Calculated properties

Within HSE06, Na2Li2MgZnTe4 [Cm] (under uniaxial strain of +3.6% in the [010] direction, other dimensions fixed) is found to have a calculated smallest direct gap of 1.876 eV, a hole mass (harmonic mean over directions) of 0.553 m_e, an energy relative to the unstrained cell of 5.548 meV/atom and a uniaxial stress, positive in tension of 1.748 GPa.
rock-salt SrO was studied in rSCAN, where its calculated smallest direct gap equals 3.898 eV. Measurements on it find a smallest direct gap of 5.79 eV (NaCl structure, 2 K, at X).
AgC4N3 [Ima2] was studied in HSE06+D3(BJ), where its calculated smallest direct gap equals 4.753 eV.
Within HSE03, pyrochlore Sc2Si2O7 [Fd-3m] is found to have a calculated smallest direct gap of 5.439 eV.
chalcopyrite AgAlS2 (+4.5% [110]/[001] shear strain) was studied in evGW0@r²SCAN, where its calculated smallest direct gap equals 3.395 eV. Measurements on unstrained AgAlS2 (I-42d) find a band gap of 3.13 eV (single crystal, room-temperature gap).
BePbN2 [I-42d] was studied in HSE06, where its calculated smallest direct gap equals 1.226 eV, its shear modulus (Hill average) equals 88.90 GPa, its Young's modulus (Hill average) equals 223.3 GPa, its elastic constant C11 equals 232.7 GPa, its elastic constant C12 equals 120.7 GPa and its elastic constant C13 equals 110.2 GPa.
Y2SeH4 [R-3m] was studied in r²SCANh, where its calculated smallest direct gap equals 2.337 eV.
Within HSE06+D3(BJ), C20H18F2N2O4 [P-1] (at 0.5 GPa) (remark: doubtful: the cell isn't fully relaxed) is found to have a calculated smallest direct gap of 2.258 eV.
InSiTe3 [P-31m] was studied in HSE06+D3, where its calculated smallest direct gap equals 1.315 eV.
Within HSE06+D3(BJ), C16H10ZnN4S4 [C2] is found to have a calculated smallest direct gap of 3.672 eV.
Within r²SCAN+rVV10, SrPbHf2O6 [Imm2] (-1.5% biaxial strain in the (100) plane) is found to have a calculated smallest direct gap of 4.104 eV.
CsRbBrI [P4/mmm] (under uniaxial strain of -3% in the [100] direction, other dimensions fixed) was studied in AM05, where its calculated smallest direct gap equals 4.032 eV.
Within evGW0@r²SCAN, Ca3HfTiO7 [I4mm] (at 16 GPa) is found to have a calculated smallest direct gap of 4.783 eV.
BeZn5Se2Te4 [P3m1] was studied in HSE06, where its calculated smallest direct gap equals 1.685 eV and its hole mass (harmonic mean over directions) equals 0.324 m_e.
K5HF4 [R-3m] was studied in HSE06, where its calculated smallest direct gap equals 5.803 eV.
AlGaTeSSe [Pc] (+1.12% [100]/[010] shear strain) was studied in PBEsol, where its calculated smallest direct gap equals 1.912 eV.
Ga2Al2NAs3 [P-4m2] (+2.25% biaxial strain in the (001) plane, other dimensions held) was studied in r²SCAN+D3(BJ), where its calculated smallest direct gap equals 0.837 eV.
Within HSE06, Sc5AlGaN7 [R3m] (-0.5% (0001) biaxial strain) is found to have a calculated smallest direct gap of 2.112 eV.
Pb2Ca2SbBiSe [I4mm] was studied in HSE12, where its calculated smallest direct gap equals 0.999 eV.
Within HSE06+D3(BJ), C18H10S4 [P-1] is found to have a calculated smallest direct gap of 1.724 eV.
Within HSE06, SrZrTeO6 [P312] is found to have a calculated smallest direct gap of 4.714 eV.
Within DD-r²SCANH, BaNiF6 [R-3m] (+1.5% biaxial strain in the (0001) plane) is found to have a calculated smallest direct gap of 5.965 eV.
W2SSe2Te [P3m1] (-0.8% (0001) biaxial strain) was studied in GW (G0W0 from r²SCAN), where its calculated smallest direct gap equals 1.516 eV.
Within PBEsol+D3(BJ), SrCaO4 [C2/m] is found to have a calculated smallest direct gap of 2.235 eV.
Within PBE0, InGaAl2P2SbAs [Cm] (-2% biaxial strain in the (010) plane) is found to have a calculated smallest direct gap of 1.430 eV.
KFeSe2 [C2/c] (+0.75% (001) biaxial strain) was studied in HSE06, where its calculated smallest direct gap equals 2.231 eV and its largest spin moment on one atom equals 3.626 μB. Experimentally, unstrained KFeSe2 (C2/c) has an ordered moment of 3 μB (powder, for Fe, neutron diffraction).
Within PBEsol0, CO2 [P4_2/mnm] (under 1.5 GPa) is found to have a calculated smallest direct gap of 9.657 eV.
MgHgS2 [Cm] (-1% (001) biaxial strain) was studied in r2SCAN, where its calculated smallest direct gap equals 1.487 eV.
MoS2 [P-6m2] was studied in LDA, where its calculated smallest direct gap equals 1.668 eV.
In2Ga2SSe3 [Pm] (-3.6% biaxial strain in (001), no Poisson relaxation) was studied in r²SCAN+rVV10, where its calculated smallest direct gap equals 1.690 eV.
Within PBEsol, Nb2O5 [C2/m] (+4.5% [001]/[010] shear strain) is found to have a calculated smallest direct gap of 2.713 eV. Experimentally, unstrained Nb2O5 (orthorhombic, Pbam) has a band gap of 3.5 eV.
SrAsP2 [P-1] (lattice fixed to that of BaAsP2) was studied in GW (G0W0 from r²SCAN), where its calculated smallest direct gap equals 1.793 eV.